DFT results

evGW0@r²SCAN predicts that orthorhombic ScNbO4 in Cmmm (uniaxial strain ∥ [100]: -1.6%) has a theoretical bandgap of 3.94 eV. Measurements on unstrained ScNbO4 (monoclinic wolframite-type, P2/c) find a band gap of 4.8 eV (powder, UV-vis diffuse reflectance).

optB88-vdW gives trigonal Mo3S2Se2Te2 in P3m1 (remark: doubtful: so small a gap may close between the k-points) a theoretical bandgap of 0.07 eV.

r2SCAN predicts that cubic LuRuZn4 in F-43m has a theoretical bandgap of 0.00 eV.

revM06 gives tetragonal BiSeO in I4/mmm a theoretical bandgap of 2.56 eV.

BEEF-vdW predicts that monoclinic Mg3Pt2Al4 in C2/m has a theoretical bandgap of 0.00 eV.

HSE06+D3(BJ) predicts that monoclinic C6Cl2N2S4 in P2_1/c (P = 2 GPa) has a theoretical bandgap of 1.12 eV.

r2SCAN gives trigonal BaZn2As2 in P-3m1 a theoretical bandgap of 0.53 eV. In the lab, BaZn2As2 (tetragonal ThCr2Si2-type (beta), I4/mmm) shows a band gap of 0.23 eV (ceramic, four-probe dc conductivity).

HSE06 gives tetragonal Ta2WGe2 in P4/mbm (ε_biax = -1.5% in the (001) plane) a theoretical bandgap of 0.00 eV.

PBEsol gives Nb5Te4 in I4/m (+1% biaxial strain in the (001) plane) a theoretical bandgap of 0.00 eV.

PBEsol gives rhombohedral Cr3Mo3Ge2 in R32 a theoretical bandgap of 0.00 eV.

B1WC gives triclinic Cu4P3S4 in P-1 (ε_biax = -0.8% in the (001) plane) a theoretical bandgap of 2.05 eV.

PBEsol gives HfFeCd4 in F-43m (on the lattice of HfFeZn4) a theoretical bandgap of 0.55 eV.

HSE06 predicts that rhombohedral CaGa2GeO6 in R-3 has a theoretical bandgap of 5.46 eV.

PBEsol predicts that tetragonal La2MnZnAs2S2 in P-4m2 (+1% (100) biaxial strain, out-of-plane dimension fixed) (remark: doubtful: the gap is so narrow that the bands may be crossed or inverted) has a theoretical bandgap of 0.08 eV.

HSEsol gives Na2Zn2AsP in P-4m2 a theoretical bandgap of 1.01 eV.

r²SCANh predicts that rhombohedral LiLu2FeO6 in R-3 (parallel (FM) spin order) has a theoretical bandgap of 2.12 eV.